Computed values

[GW (G0W0 from LDA)] Kr (Im3̄m, #229): calculated smallest direct gap = 11.32 eV [experiment: Kr (Fm-3m): band gap 11.59 eV]
[TPSSh] AgC2N3 (Cmcm), +2% uniaxial strain along [001], other dimensions held: calculated smallest direct gap = 4.098 eV
[PBEsol+D3(BJ)] K3TeF (Pm-3m): calculated smallest direct gap = 2.745 eV
[HSE06] MgCd₂ZnTe₄ (R3m, #160), (0001) biaxial strain, ε = -1.5%: calculated smallest direct gap = 1.752 eV